First-principles data

Experimentally, CrTe1.6 (alloy, C2/m) has a saturation moment per atom of 0.9231 μB (saturation magnetization). At the r2SCAN meta-GGA level, Cr5Te8 (P2/m) shows a net spin moment of 1.14 μB per atom.
According to r2SCAN meta-GGA, Nb2VCoP2 (Pmc21, No. 26) has a G of 119 GPa and a modulus of elasticity of 305 GPa.
At the r²SCAN+rVV10 level, Ba2H2O (P-3m1) shows a volume of 20.1 A^3/atom.
According to r2SCAN meta-GGA, Gd4Ag15In5 (R3m, No. 160) has a formation enthalpy of -0.22 eV/atom.
At the DFT (PBE) level, NiZnSb (F-43m, No. 216) shows a volume of 17.6 A^3/atom.
According to r2SCAN meta-GGA, LiInO2 (lithium indium oxide) (R-3m, No. 166) has a volume of 10.9 A^3/atom.
At the HSE06+D3 level, KPbNbTcO6 (F-43m) shows a formation enthalpy of -2.01 eV/atom.
At the r2SCAN meta-GGA level, SrPt (Fd-3m, No. 227) shows a volume of 22.7 A^3/atom.
At the DFT (PBE) level, NaSrYI6 (P-31c, No. 163) shows a G of 4.6 GPa and a modulus of elasticity of 12 GPa.
At the DFT (PBE) level, BaTaNbO6 (P-31m, No. 162) shows a net spin moment of 0.00 μB per atom.
According to DFT (PBE), Cu2MgO3 (Pmmn) has a formation enthalpy of -1.22 eV/atom.
At the r2SCAN meta-GGA level, ZnMnSe2 (R3m, No. 160) shows a volume of 23.9 A^3/atom.